Simulation summary

Calculations on GeSiC2 (space group P-6m2, no. 187) (under uniaxial strain of -1% in the [0001] direction) with PBEsol+D3(BJ)-ATM yield a harmonic average of the effective mass of holes over crystal directions of 0.495 m_0.

When Ge (Fd-3m) is measured, the bulk modulus is 77 GPa (experimental reference value). With PBE, we obtain for α-Ge a bulk modulus of 59 GPa.

Calculations on YAlN2 (space group R-3m, no. 166) (lattice fixed to that of ScAlN2) with PET-OMat-S (machine-learned potential) yield a softest optical mode frequency at q = 0 (negative if unstable) of 219.5 cm-1.

With MACE-MPA-0 (machine-learned potential), we obtain for In2B2N3P (space group Cm) (remark: doubtful: it relaxed to a cell whose proportions differ from the given one's by over 8%) a formation energy of 0.0 eV per atom.

With PBE, we obtain for WTeO6 (space group P4/mmm) (at 3 GPa) a calculated band gap of 0.0 eV.

With LAK, we obtain for K2SnGeCl6 (space group Pm, no. 6) (-1.5% (100) biaxial strain) a V/N of 29 Å^3/atom.

Calculations on CsCuCl3 (space group C2221, no. 20) (+1% (001) biaxial strain) with PBEsol yield a harmonic average of the effective mass of holes over crystal directions of 2.442 m_0, an energy relative to the unstrained structure of 0.334 meV/atom and a mean in-plane stress σ∥ (positive = tensile) of 0.329 GPa.

With r2SCAN+D3(BJ), we obtain for InBNP (space group R3m) a V/N of 14 Å^3/atom.

Calculations on MnCo4Ni3 (space group P-4m2, no. 115) with PBEsol yield a V/N of 11 Å^3/atom.

Calculations on MgHgF4 (space group Cmmm) with PBE yield a longest Mg bond length in the first coordination shell of 2.076 Å.

Calculations on ScInN2 (space group P-3m1, no. 164) (under uniaxial strain of -2.4% in the [0001] direction) with PBE yield a lattice parameter a of 3.284 Å, a cell parameter along the c axis of 15.55 Å, a ρ of 6.441 g/cm³, a mean nearest-neighbour distance of 2.287 Å, a d_min(N–first shell) of 2.250 Å and a longest N bond length in the first coordination shell of 2.327 Å.

With PET-OMat-S (machine-learned potential), we obtain for CoCuSn2 (space group Pmn21) a formation energy of 0.0 eV per atom.

Calculations on Mn2Co2N (space group Cmmm, no. 65) with PBE yield a formation energy of -0.1 eV per atom.

With PET-OMat-S+D3(BJ) (machine-learned potential), we obtain for In2GaSb3 (space group Cc, no. 9) (+1% (010) biaxial strain) an energy relative to the unstrained structure of 1.671 meV/atom and a mean in-plane stress σ∥ (positive = tensile) of 0.806 GPa.

With PBE0, we obtain for Ba2TiSnO6 (space group P4/mmm) a calculated band gap of 4.0 eV.

With r2SCAN+rVV10, we obtain for HfZrTi2Cr8 (space group P3m1, no. 156) (remark: doubtful: it includes the strain energy of another functional's geometry) a formation energy of 0.1 eV per atom.

As measured, unstrained LaNi5 (CaCu5 type, P6/mmm) has a density of 8.27 g/cm³ (calculated from unit cell). As measured, unstrained LaNi5 (P6/mmm) has a = 5.013, c = 3.983 Å. With PBEsol, we obtain for CaCu5-type LaNi5 (+1.5% (11-20) biaxial strain) a lattice parameter a of 4.953 Å, a cell parameter along the c axis of 3.977 Å, a ρ of 8.626 g/cm³, a mean nearest-neighbour distance of 2.500 Å, a d_min(Ni–first shell) of 2.422 Å and a longest Ni bond length in the first coordination shell of 2.476 Å.

With MACE-MPA-0 (machine-learned potential), we obtain for AuSiAs (space group F-43m, no. 216) (lattice fixed to that of NiSiAs) (remark: without LO-TO splitting) a highest optical phonon frequency at Γ of 304 cm-1.

Measurements on MgTi2O5 (Cmcm) at ambient pressure find a volume of 11.37 Å³/atom (diffraction). With MACE-MPA-0 (machine-learned potential), we obtain for karrooite (MgTi2O5) (space group Cmcm, no. 63) (5 GPa) a V/N of 11 Å^3/atom.

Calculations on h-BN (space group P63/mmc, no. 194) with SCAN yield a conduction-band effective mass of 0.53 m_0.

Calculations on MnFe2Pd4Ni5 (space group Pmm2) with PBEsol yield a total magnetic moment per atom of 1.2 μ_B/atom.

Calculations on a sheet of Hf2ZrS2Se4 (+0.75% uniaxial strain in its plane, at right angles to a shortest lattice vector) with PBEsol yield an IP of 5.7 eV.

With LAK, we obtain for Sc6NiTe2 (space group P-62m, no. 189) (under uniaxial strain of -2.4% in the [11-20] direction) an electronic density of states near the Fermi level (within about 0.2 eV) of 0.917 states/eV per atom.

With r²SCAN, we obtain for HfWN2 (space group P-6m2, no. 187) (-1% (10-10) biaxial strain) an electronic density of states near the Fermi level (within about 0.2 eV) of 0.127 states/eV per atom, an energy relative to the unstrained structure of 4.788 meV/atom and a mean in-plane stress σ∥ (positive = tensile) of -7.084 GPa.

With rev-vdW-DF2, we obtain for CoPdNi2Si8 (space group Cm, no. 8) (+1.6% biaxial strain parallel to (001), zero out-of-plane strain) an electronic density of states near the Fermi level (within about 0.4 eV) of 0.236 states/eV per atom.

When HgTe (F-43m) is measured, the Poisson's ratio is 0.344 (isotropic average of measured elastic constants) and the longitudinal speed of sound is 2.76 km/s (298 K). When HgTe (sphalerite, F-43m) is measured, the Debye temperature is 142 K (0 K). With PET-OMat-S (machine-learned potential), we obtain for HgTe (space group P3221) a stiffness matrix element C44 of 11.62 GPa, a polycrystalline Poisson's ratio ν (Hill average) of 0.210, a longitudinal sound speed in the polycrystalline material of 1.674 km s⁻¹, a polycrystalline shear wave velocity of 1.014 km s⁻¹ and a ΘD (elastic) of 103.2 K.

Calculations on WMoN2 (space group P-6m2, no. 187) (P-6m2 configuration, 25% heteroatomic pairs) with PBEsol yield a calculated band gap of 0.0 eV.

With PET-OMat-S (machine-learned potential), we obtain for Fe3Sb (space group Pm-3m, no. 221) a formation energy of 0.1 eV per atom.

With LDA, we obtain for Zr3CN2 (space group C2/m, no. 12) (C2/m configuration, 50% heteroatomic pairs) an electronic density of states near the Fermi level (within about 0.4 eV) of 0.295 states/eV per atom.

Calculations on TiMo2NbS8 (space group P3m1, no. 156) with PBE+D3(BJ) yield a formation energy of -1.1 eV per atom.

With PBEsol, we obtain for HfZr3N4 (space group P-3m1, no. 164) (4 GPa) a V/N of 12 Å^3/atom.

Calculations on GeSi4C5 (space group R3m) with GFN1-xTB (tight binding) yield a conduction-band effective mass of 0.58 m_0.